Calculated properties

Q: What does GGA-PBE give for CeNi4Cd (space group F-43m) (-0.75% uniaxial strain along [001])?
A: The density is 9.109 g/cm³, the mean distance to the nearest neighbour is 2.627 Å, the shortest distance from Cd to its first shell of neighbours is 2.919 Å, the longest distance from Cd to its first shell of neighbours is 3.067 Å and the mean transverse strain is 0.278 %.

Task: estimate the rev-vdW-DF2 result for Cl1 Pb1 Sb1 Sn1 (space group Amm2, orthorhombic).
Answer: volume 30 Å³ per atom

Task: estimate the GGA-PBE result for NaCl-type BaS.
Answer: mean electron mass 0.44 electron masses

Q: What does r2SCAN+rVV10 give for AuGaTe2 (space group P4/nmm) (remark: doubtful)?
A: The density of states within about 0.2 eV of the Fermi level is 0.348 states/eV per atom.

Q: What does GLLB-SC give for Pb1 S4 Si1 (space group I4̄, tetragonal)?
A: The mean electron mass is 0.70 electron masses.

Task: estimate the r²SCAN result for Ag1 Au2 Sn1 (space group P6̄m2, hexagonal) (+1.6% biaxial strain in the (0001) plane).
Answer: volume 22 Å³ per atom

Q: What does GGA-PBEsol give for HfSiSe (space group P4/nmm) (+2% biaxial strain in the (001) plane, other dimensions held) (remark: doubtful)?
A: The energy relative to the unstrained cell is 12.05 meV/atom.

Task: estimate the GGA-PBE result for a freestanding sheet of Bi2 In1 S6 Sb1 (remark: doubtful).
Answer: ionization potential 5.9 eV

Task: estimate the PET-OMAD-S+D3(BJ) (machine-learned potential) result for As2 Se1 Te2 (space group R3m, rhombohedral).
Answer: shear modulus (Hill average) 23.45 GPa, Young's modulus (Hill average) 62.22 GPa, energy relative to the C2/m structure -57.09 meV/atom and Poisson's ratio (Hill average) 0.327

Q: What does MACE-MPA-0 (machine-learned potential) give for Co6 Mo1 Ta1 (space group P4/mmm, tetragonal)?
A: The volume is 12 Å³ per atom.

Task: estimate the GGA-PBEsol result for ZrSiC2 (space group P63mc).
Answer: shear modulus (Hill average) 44.41 GPa, Young's modulus (Hill average) 122.3 GPa, elastic constant C11 275.3 GPa, elastic constant C12 94.40 GPa and elastic constant C13 125.4 GPa

Q: What does GGA-PBEsol give for Mo1 P1 (space group P6₃/mmc, hexagonal) (started as NiAs type)?
A: The volume is 14 Å³ per atom.
Experiment gives Mo1 P1 (P-6m2) a volume of 14.35 Å³/atom (diffraction).

Task: estimate the GGA-PBEsol result for YIn3N4 (space group Cmmm) (remark: doubtful: it includes the strain energy of another functional's geometry).
Answer: energy of formation -0.4 eV per atom

Q: What does PBE0@PBE give for zinc blende ZnS (-1% biaxial strain in the (001) plane)?
A: The calculated band gap is 4.3 eV.
Experimentally, unstrained ZnS (β, F-43m) has a band gap of 3.6 eV (0 K).

Q: What does PBE+D3(BJ) give for Bi4 Se1 Te2 (space group R3̄m, rhombohedral) (-0.8% uniaxial strain along [1-100]) (remark: without LO-TO splitting)?
A: The top optical phonon is 141 cm⁻¹.

Task: estimate the WC result for Al2 Nb1 O8 Ta1 (space group Cm, monoclinic) (+1.5% biaxial strain in the (001) plane, other dimensions held) (remark: doubtful).
Answer: hole mass (harmonic mean over directions) 2.992 m_e

Q: What does BLYP give for Se (space group Pm3̄m, cubic)?
A: The density of states within about 0.2 eV of the Fermi level is 0.574 states/eV per atom and the mean Fermi velocity is 14.51 10⁵ m/s.

Q: What does PET-OMAD-S (machine-learned potential) give for Ag?
A: The volume is 17 Å³ per atom.
In experiments on it, the volume is 16.87 Å³/atom (diffraction).

Q: What does r²SCAN give for Au1 Co1 Fe3 Pd1 (space group Amm2, orthorhombic) (on the lattice of Fe3CoPdNi)?
A: The density of states within about 0.2 eV of the Fermi level is 0.516 states/eV per atom, the spin polarisation near the Fermi level is -49.09 % and the largest spin moment on one atom is 2.957 μB.

Task: estimate the LDA (VWN) result for Sc2InAlN4 (space group P4/mmm).
Answer: calculated band gap 0.7 eV

Task: estimate the RPBE result for otavite (CdCO₃) (space group R3̄c, rhombohedral) (+1.5% biaxial strain in the (0001) plane).
Answer: calculated band gap 2.5 eV

Q: What does PBE+U give for RbScV2O7 (space group P2/c)?
A: The largest spin moment on one atom is 0.000 μB.

Q: What does LAK give for WC-type MoN (space group P-6m2)?
A: The volume is 10 Å³ per atom.
Experimentally, MoN (P63mc) has a volume of 10.01 Å³/atom (diffraction).

Q: What does PBE+U give for Li1 Mn1 O4 Ru1 (space group Imma, orthorhombic)?
A: The largest spin moment on one atom is 4.030 μB.